Computed values

| Crystal | Space group | Case | Method | Remark | Result | measured |
|---|---|---|---|---|---|---|
| beta-HgS | F-43m | - | BLYP | - | VRH shear modulus G 14.80 GPa; Young's modulus (Voigt–Reuss–Hill average) 39.64 GPa; C11 51.46 GPa; C12 35.83 GPa; C44 22.66 GPa; VRH Poisson's ratio 0.339 | C11 = 81.3 GPa (β, 300 K), C12 = 62.2 GPa (β, 300 K), C44 = 26.4 GPa (β, 300 K) |
| ordered PtGe0.5Si0.5 | No. 31 | +2% (010) biaxial strain | PBE | doubtful: it includes the strain energy of another functional's geometry | E_strain -0.862 meV/atom | - |
| YAlBN3 | P-3m1 | - | LDA | - | theoretical band-gap energy 0.00 eV | - |
| ZrFe6Ge6 | No. 191 | - | PET-OMat-S (machine-learned potential) | - | volume 13.8 Å3/atom | volume = 13.59 Å³/atom (diffraction) |
| MnPtTe2 | No. 164 | - | r²SCAN | - | mean density of states in a window of roughly ±0.2 eV centred on EF 0.510 states/eV per atom; ⟨vF⟩ 6.180 10⁵ m/s; spin polarization P close to the Fermi level -6.88 %; largest local magnetic moment (spin contribution) 4.105 μB | - |
| TiZrS2Se2 | P3m1 | - | PBE+D3(BJ) | - | enthalpy of formation -1.36 eV atom⁻¹ | - |
| MgZn2S3 | No. 156 | - | PBEsol+D3 | - | mh* (harmonic average over directions) 0.436 m0 | - |
| InBr | No. 63 | -2% uniaxial deformation along [100] | LDA | - | volume 28.3 Å3/atom | unstrained InBr (Cmcm): volume = 32.67 Å³/atom (diffraction) |
| Mo3Si3C5 | Cm | - | PET-OMat-S (machine-learned potential) | - | enthalpy of formation 0.40 eV atom⁻¹ | - |
| NbWSe4 | No. 12 | - | r²SCAN | doubtful | mean density of states in a window of roughly ±0.4 eV centred on EF 0.427 states/eV per atom | - |
| ZB InP | - | ε_biax = +2% in the (001) plane, all other strains zero | PET-OMat-S+D3(BJ) (machine-learned potential) | - | lowest optical phonon frequency at Γ (imaginary shown as negative) 280.3 1/cm | - |
| 10H-SiC | No. 156 | +2% uniaxial deformation along [1-100] | GFN1-xTB (tight binding) | - | volume 11.4 Å3/atom | unstrained SiC (P3m1): volume = 10.34 Å³/atom (diffraction) |
| AlSe | - | nanosheet, +1.5% uniaxial strain along the shortest lattice vector | PBEsol+D3(BJ) | - | mh* (harmonic average over directions) 0.812 m0; E_strain 1.300 meV/atom; uniaxial stress (tension positive) 0.643 N/m | - |
| ZnTe | No. 181 | - | HSE06@PBE | - | theoretical smallest direct gap 1.282 eV | ZnTe (cubic, F-43m): band gap = 2.25 eV (300 K) |
| TiSSe | - | sheet | RPBE | doubtful | WF 5.37 eV | - |
| IrCoAl2 | No. 123 | [110] axis strained by +2%, remaining dimensions unchanged | PBE | - | mean density of states in a window of roughly ±0.2 eV centred on EF 0.246 states/eV per atom; ⟨vF⟩ 5.145 10⁵ m/s; spin polarization P close to the Fermi level 32.81 %; largest local magnetic moment (spin contribution) 0.399 μB | - |
| CrVAs2 | No. 164 | - | PET-OMat-S (machine-learned potential) | - | enthalpy of formation -0.28 eV atom⁻¹ | - |
| ordered Zr0.5Ti0.5Ge | No. 65 | - | PBE | - | mean density of states in a window of roughly ±0.2 eV centred on EF 0.491 states/eV per atom; ⟨vF⟩ 3.382 10⁵ m/s | - |
| Cu3Ge | No. 187 | -0.75% (0001) biaxial strain | PBE | - | theoretical band-gap energy 0.00 eV | - |
| ScCuCo2S4 | No. 123 | - | PBE | - | enthalpy of formation -0.43 eV atom⁻¹ | - |
| ZnPbSn2O6 | Cm | - | PW91 | doubtful: it includes the strain energy of another functional's geometry | enthalpy of formation -1.41 eV atom⁻¹ | - |
| ordered GaP0.5Sb0.5 | No. 115 | - | PBEsol | - | VRH shear modulus G 38.82 GPa; Young's modulus (Voigt–Reuss–Hill average) 97.02 GPa; C11 121.3 GPa; C12 18.72 GPa; C13 47.87 GPa; C33 111.7 GPa | - |
| SnGe5Se2Te4 | No. 8 | +2% uniaxial deformation along [001] | PBE | - | longest Sn bond length in the first coordination shell 3.341 Å; average lateral strain -0.063 % | - |
| HfWCSi | No. 160 | -1.6% (0001) biaxial strain | r2SCAN+rVV10 | - | mean density of states in a window of roughly ±0.2 eV centred on EF 0.371 states/eV per atom; ⟨vF⟩ 3.897 10⁵ m/s | - |
| HfSnS4 | No. 164 | ε_biax = +1.6% in the (0001) plane, all other strains zero | PBE+D3(BJ) | - | E_strain 5.517 meV/atom; half-trace of the in-plane stress tensor (compression negative) 2.513 GPa | - |
| ZrPb3S8 | - | nanosheet, in the ZrSn3S8 lattice | PBE | - | avg. NN distance rNN 2.625 Å; thickness d from the bottommost to the topmost atom 3.259 Å; mean bond length between the Pb site and its 6 nearest neighbours 2.672 Å | - |
| Cd6S3Se2Te | No. 8 | +1.6% uniaxial deformation along [010] | PBEsol | - | volume 27.5 Å3/atom | - |
| Ag2TaNbO6 | No. 146 | - | PBE | - | mh* (harmonic average over directions) 1.881 m0 | - |
| ZnLa2P2Te | P-6m2 | +1.5% biaxial strain in the (0001) plane | PBE | - | lowest optical phonon frequency at Γ (imaginary shown as negative) 33.59 1/cm | - |
| NaLiAl2Se4 | No. 20 | - | PBE | - | electron band mass 0.26 m0 | - |
| ordered Zr0.5Ti0.5O2 | No. 125 | - | rev-vdW-DF2 | - | electron band mass 3.11 m0 | - |
| IrNi2Au | Pmmm | at 1.5 GPa | PBE | - | mean density of states in a window of roughly ±0.2 eV centred on EF 1.476 states/eV per atom; ⟨vF⟩ 2.057 10⁵ m/s; spin polarization P close to the Fermi level -0.51 %; largest local magnetic moment (spin contribution) 0.304 μB | - |